DFT results

At the HSE06 level, hexagonal Bi₃Mg₃La (P6₃/m, #176) shows a calculated band gap E_g of 0.76 eV.
According to HSE06, triclinic RbSbBrF₃ (P1̄, #2) has a calculated band gap E_g of 4.77 eV.
According to r2SCAN+rVV10, triclinic CH₈N₁₀ (P1̄, #2) has a calculated band gap E_g of 4.91 eV.
At the HSE06 level, triclinic KMo₂P₄O₁₄ (P1̄, #2) shows a calculated band gap E_g of 0.97 eV.
At the HSE06 level, orthorhombic CoBeSi₂O₆ (Ibam, #72) shows a calculated band gap E_g of 5.05 eV.
According to HSE06, tetragonal UCs₂Br₂Cl₄ (I4/mmm, #139) has a calculated band gap E_g of 3.20 eV.
According to GW (G0W0 from r2SCAN), BPS4 (I222) has a calculated band gap E_g of 3.94 eV. Experimentally, BPS4 (alloy, Ibam) has a band gap of 3.3 eV (UV-vis-NIR spectroscopy).
At the HSE06 level, trigonal Na₉O₂Br₃ (P3̄m1, #164) shows a calculated band gap E_g of 0.98 eV.
According to HSE06, cubic IrCu₆O₈Br (Fm3̄m, #225) has a calculated band gap E_g of 2.46 eV.
According to HSE06, trigonal BaSnAs₂O₈ (P3̄, #147) has a calculated band gap E_g of 4.79 eV.
According to HSE06, C4H5O4NS (P-1) has a calculated band gap E_g of 4.80 eV.
At the HSE06 level, monoclinic InSc₂Na₃S₆ (C2/m, #12) shows a calculated band gap E_g of 2.76 eV.
According to HSE06, Tl3Sr2PaTe6 (C2/m) has a calculated band gap E_g of 1.54 eV.
According to r2SCAN+rVV10, trigonal ZrUSrS₆ (P3̄1c, #163) has a calculated band gap E_g of 1.28 eV.
According to r2SCAN+U, monoclinic NbMnLi₃O₆ (C2, #5) has a calculated band gap E_g of 2.59 eV.
According to HSE06, CsCdAsO4 (R-3) has a calculated band gap E_g of 4.11 eV.